First-principles data

Compound & Space group & System & Method & Remark & Theoretical smallest direct gap [eV] & measured \\
\hline
InLuOSe$_2$ & P4/nmm & - & HSE06 hybrid DFT & - & 1.485 & - \\
SnBa$_2$SeS$_6$ & Pmn2$_1$ & - & M05-2X & - & 3.814 & - \\
Cd3Hg5O8 & P1 & at 8 GPa & GW (G0W0 from r²SCAN) & - & 1.439 & - \\
low cristobalite (SiO$_2$) & - & +1.5% shear, axes [001] and [110] & DFT (PBEsol) & - & 5.543 & unstrained SiO2 (P42/mnm): optical gap 8.75 eV (single crystal, 290 K, optical absorption threshold) \\
C$_{26}$H$_{16}$O$_2$ & P2$_1$/c & biaxially strained by +1% in the (010) plane & OFR2 & - & 1.887 & - \\
InAuS$_2$ & P4$_2$/m & - & DFT-LDA & doubtful: it relaxed to a cell whose proportions differ from the given one's by over 8% & 2.814 & - \\
SiSe & Cm & lattice fixed to that of SiTe & HSE06 hybrid DFT & doubtful & 0.958 & - \\
C2H5N3O3 & Cc & - & HSE06+D3(BJ) & - & 4.825 & - \\
SnPb5S2Se4 & C2/m & - & HSE06 hybrid DFT & - & 0.518 & - \\
Zn$_3$Hg$_2$MgCaS$_7$ & Cm & at 0.5 GPa & r2SCAN meta-GGA & - & 1.756 & - \\
CuNiSbS3 & P212121 & +1% biaxial strain in the (001) plane & SG4 & - & 0.307 & - \\
Nb$_3$TaO$_8$F$_4$ & Pmm2 & - & HSE06 hybrid DFT & - & 3.476 & - \\